Rh5Ge (C2/m), +1.5% biaxial strain in the (001) plane by DFT-PBEsol -> average volume per atom 13.9 Å³/atom
Cu2Nb (Immm, No. 71) by DFT-HSE06 -> average volume per atom 13.8 Å³/atom
Al6N5Sb (R3) by vdW-DF2 -> average volume per atom 13.5 Å³/atom
MnBa2O3 (P-3m1, No. 164) by DFT-PBEsol -> average volume per atom 16.9 Å³/atom [measured: MnBa2O3 (Cc): volume 17.88 Å³/atom (diffraction)]
In2NiCu4Ag (Pm, No. 6) by DFT-r2SCAN -> average volume per atom 14.4 Å³/atom
Ti2Ta2W2C3 (C2/m) by DFT-r2SCAN -> average volume per atom 13.0 Å³/atom
LuTe (P63/mmc, No. 194) by DFT-PBEsol -> average volume per atom 26.4 Å³/atom [measured: LuTe (Fm-3m): volume 26.48 Å³/atom (diffraction)]
CrSn2O6 (P42/mnm), -2.4% uniaxial strain along [110] by LAK -> average volume per atom 11.2 Å³/atom
Zn2Si2PSb2As (P1, No. 1) by DFT-PBEsol -> average volume per atom 23.4 Å³/atom
PdWNb6 (I4/mmm, No. 139) by mBEEF -> average volume per atom 16.9 Å³/atom
Al5CoCu4 (P4/mmm, No. 123) by DFT-PBEsol -> average volume per atom 12.6 Å³/atom
AlW2C (P63/mmc, No. 194) by MACE-MPA-0 (machine-learned potential) -> average volume per atom 13.2 Å³/atom
Pd3Pt2CoMn2 (Amm2, No. 38) by PET-OMat-S (machine-learned potential) -> average volume per atom 14.6 Å³/atom
CdAgY2 (P4/mmm, No. 123), ε_biax = +1.2% in the (001) plane by DFT-PBEsol -> average volume per atom 24.2 Å³/atom
Nb2Ti (P63/mmc, No. 194) by PET-OMat-S (machine-learned potential) -> average volume per atom 18.9 Å³/atom
Br (I4/mmm, No. 139) by rVV10 -> average volume per atom 29.3 Å³/atom [measured: Br (Cmce): volume 31.89 Å³/atom (5 K, diffraction)]
In2AgAu2Pt (R3m, No. 160), P = 1.5 GPa by DFT-r2SCAN -> average volume per atom 20.9 Å³/atom
IrN2 (P21/c), +1% uniaxial strain along [010] by DFT-HSE06 -> average volume per atom 9.1 Å³/atom
W2Si3Ge (Amm2), +2.4% uniaxial strain along [100] by PET-OMAD-S (machine-learned potential) -> average volume per atom 14.0 Å³/atom
C10H16N2O3S4 (C2/c) by HSE06+D3(BJ) -> average volume per atom 10.4 Å³/atom [measured: volume 11.05 Å³/atom (300 K, diffraction)]
ScYS (P4/nmm, No. 129) by SG4 -> average volume per atom 19.3 Å³/atom
AsS2 (R-3m, No. 166) by HSE06+D3(BJ) -> average volume per atom 19.1 Å³/atom
Pt10CoNi (P2/m) by PET-OMat-S (machine-learned potential) (remark: not the ground state) -> average volume per atom 15.2 Å³/atom
Hf3Ga2 (P4/mbm), +3% biaxial strain in the (001) plane by DFT-PBEsol -> average volume per atom 18.8 Å³/atom
NiRhMo2 (P4/mmm, No. 123) by DFT (LDA) -> average volume per atom 13.2 Å³/atom
NbLu2YO7 (Cmcm, No. 63) by DFT-PBEsol -> average volume per atom 12.5 Å³/atom
Ir2Fe (Fmmm, No. 69) by WC -> average volume per atom 13.1 Å³/atom
Li4SiGeS6 (P1) by AM05 -> average volume per atom 20.1 Å³/atom
Hg2Ca3AsP3 (Cm, No. 8) by PET-OMAD-S (machine-learned potential) -> average volume per atom 21.8 Å³/atom
ordered TaTe0.25S1.75 (R3m, No. 160) by rev-vdW-DF2 -> average volume per atom 20.5 Å³/atom
Ga4S4SeTe (C2/m, No. 12), P = 12 GPa by DFT-PBEsol -> average volume per atom 16.8 Å³/atom
WLuBa2O6 (P4/mmm, No. 123), uniaxially strained by -1% along [100] by DFT-r2SCAN -> average volume per atom 14.6 Å³/atom